DFT results

Q: What does SCAN0 give for Co2SbAsS2 (P2_1)?
A: The calculated E_gap is 2.43 eV.

Q: What does r2SCAN give for intermetallic ScGa2 (P2_1/m)?
A: The average volume per atom is 18.3 Å^3/atom.
Experimentally, ScGa2 (Imma) has a volume of 18.06 Å³/atom (diffraction).

Q: What does PET-MAD-S 1.6 (machine-learned potential) give for the copper lead arsenide CuPb2As3 (Cc) ((010) biaxial strain, ε = -1.5%)?
A: The lowest zone-centre optic mode frequency (negative when imaginary) is 35.98 cm⁻¹.

Task: estimate the PET-OMat-S (machine-learned potential) result for ScNbMn2 (P4/mmm).
Answer: lowest zone-centre optic mode frequency (negative when imaginary) 128.4 cm⁻¹

Task: estimate the r2SCAN result for anatase titania (I4_1/amd) (-0.8% [001] uniaxial strain).
Answer: cell length a 3.787 Å, cell length c 9.507 Å, density 3.891 g cm⁻³, average distance from each atom to its closest neighbor 1.934 Å, shortest O nearest-neighbour distance 1.934 Å and longest center-to-vertex distance in the O coordination polyhedron 1.980 Å
As measured, unstrained TiO2 (anatase, I41/amd) has a = 3.782, c = 9.502 Å (single crystal, diffraction) and a density of 3.84 g/cm³ (theoretical density).

Q: What does r²SCAN+D3(BJ) give for MgBiSbF8 (Cm)?
A: The average distance d_avg from Sb to the 4 nearest atoms is 2.103 Å and the average distance d_avg from Bi to the 4 nearest atoms is 2.207 Å.

Task: estimate the LDA+U result for 2H-ScCuO2 (shear strain of +2.25% between the [0001] and [11-20] directions).
Answer: calculated smallest direct gap 2.724 eV
In experiments on unstrained ScCuO2 (3-layer polytype, R-3m), the optical gap is 3.88 eV (powder, UV-vis absorption spectra).

Task: estimate the PET-OMAD-S (machine-learned potential) result for In4P2AsSb (P-42m).
Answer: isotropic shear modulus μ (Hill approximation) 25.57 GPa, VRH Young's modulus 66.29 GPa, elastic modulus C11 76.52 GPa, elastic modulus C12 44.22 GPa, elastic modulus C13 42.39 GPa and elastic modulus C33 77.00 GPa

Q: What does PBEsol give for CdMg2SO2 (Cm)?
A: The m_e* is 0.20 mₑ.

Q: What does r²SCAN+D3(BJ)-ATM give for ScZn2 (P6/mmm)?
A: The formation energy is -0.42 eV atom⁻¹.

Q: What does PET-OMat-S+D3(BJ) (machine-learned potential) give for SrMgAsI (R-3m) (remark: without LO-TO splitting)?
A: The ω_max(Γ) is 293 cm⁻¹.

Q: What does r2SCAN give for the silver copper indium sulfide AgCu2InS4 (I-42m) (constrained to the AgCu2GaS4 lattice)?
A: The average distance from each atom to its closest neighbor is 2.276 Å and the average nearest-neighbor distance at the 4-coordinate In site is 2.437 Å.

Task: estimate the LDA result for WNi2 (Immm) (remark: without LO-TO splitting).
Answer: ω_max(Γ) 275 cm⁻¹

Task: estimate the r2SCAN result for BaSiO3 (R-3m) (-4.5% uniaxial strain along [1-100], other dimensions held).
Answer: average distance from each atom to its closest neighbor 1.973 Å, shortest Si nearest-neighbour distance 1.780 Å and longest center-to-vertex distance in the Si coordination polyhedron 1.849 Å

Q: What does rSCAN give for intermetallic ScCu2 (P6/mmm)?
A: The DOS within ~0.2 eV of E_F is 0.648 states/eV per atom and the average Fermi velocity is 4.676 10⁵ m/s.

Task: estimate the WC result for chalcopyrite-type zinc silicon phosphide.
Answer: average volume per atom 18.8 Å^3/atom

Task: estimate the PET-OMat-S (machine-learned potential) result for intermetallic Hf4NbWAl6 (C2/m) (remark: without LO-TO splitting).
Answer: ω_max(Γ) 308 cm⁻¹

Q: What does PBEsol give for Li2RbPSe2S2 (Fmm2)?
A: The m_e* is 0.58 mₑ.

Task: estimate the rVV10 result for Al2IBr (C2/m) (remark: doubtful: the gap is so narrow that the bands may be inverted).
Answer: reciprocal of the direction-averaged inverse hole effective mass 0.263 mₑ

Q: What does PBEsol give for Hf4ZnN2S (P-6m2)?
A: The lowest zone-centre optic mode frequency (negative when imaginary) is 65.51 cm⁻¹, the phonon-limited basal-plane resistivity at 300 K is 39.88 uOhm cm, the 300 K lattice-scattering resistivity along c is 46.12 uOhm cm, the EPC constant λ is 0.350 and the average distance an electron travels between collisions at 300 K is 6.138 nm.

Task: estimate the r2SCAN result for Be5STe4 (R3m) (+2% biaxial strain in the (10-10) plane).
Answer: lowest zone-centre optic mode frequency (negative when imaginary) 48.85 cm⁻¹

Task: estimate the LDA result for the cesium sodium oxide CsNaO (P4/nmm) (remark: doubtful: it relaxed to a cell whose proportions differ from the given one's by over 8%).
Answer: elastic-constant Debye temperature T_D 222.4 K

Q: What does rVV10 give for 1T-titanium(IV) sulfide (shear strain of +3.38% between the [11-20] and [1-100] directions) (remark: without LO-TO splitting)?
A: The ω_max(Γ) is 349 cm⁻¹.

Q: What does HSE06 give for intermetallic Fe4Al3 (I4/mmm) (+3% [001] uniaxial strain)?
A: The magnetic moment per atom is 1.55 μ_B/atom.

Q: What does LDA (VWN) give for fcc palladium?
A: The DOS within ~0.2 eV of E_F is 2.270 states/eV per atom, the average Fermi velocity is 2.897 10⁵ m/s, the direction-averaged ω_p is 7.296 eV and the direction-averaged ρλ is 4.134 10⁻¹⁶ Ω m².
In experiments on it, the plasma energy is 6.5 eV (crystalline, Drude fit).

Task: estimate the r2SCAN result for intermetallic Pd2Tl3 (P-3m1) (-2.4% biaxial (10-10) strain at constant perpendicular cell length) (remark: without LO-TO splitting).
Answer: ω_max(Γ) 170 cm⁻¹

Q: What does PBEsol give for K2Mg2AsSb (P4mm)?
A: The density is 3.102 g cm⁻³, the average distance from each atom to its closest neighbor is 3.029 Å, the cell length a is 4.654 Å, the cell length c is 7.997 Å and the average nearest-neighbor distance at the 13-coordinate K site is 3.727 Å.

Task: estimate the PBEsol result for intermetallic La2InCd (P4/mmm).
Answer: DOS within ~0.2 eV of E_F 1.132 states/eV per atom, average Fermi velocity 2.649 10⁵ m/s, isotropic shear modulus μ (Hill approximation) 17.61 GPa, VRH Young's modulus 47.29 GPa, elastic modulus C11 57.28 GPa and elastic modulus C12 42.94 GPa

Q: What does AM05 give for RhNiCuGa (F-43m)?
A: The average volume per atom is 12.1 Å^3/atom.

Task: estimate the HSE06+D3(BJ) result for TiPt2S3Se3 (P3m1) ((0001) biaxial strain, ε = -4.5%) (remark: doubtful).
Answer: calculated E_gap 0.21 eV

Task: estimate the HSE06 result for Ta4GaC2P (P-6m2).
Answer: elastic modulus C33 358.3 GPa, elastic modulus C44 191.5 GPa, Poisson's ratio (Voigt–Reuss–Hill average) 0.239, longitudinal acoustic velocity (polycrystalline average) 5.724 km s⁻¹, isotropic aggregate V_S 3.354 km s⁻¹ and elastic-constant Debye temperature T_D 461.7 K

Q: What does HISS+SOC give for 4H-gold (starting from the P63/mmc structure)?
A: The calculated E_gap is 0.00 eV.
Experimentally, Au (phase not stated) has a band gap of 0 eV (a metal, no gap).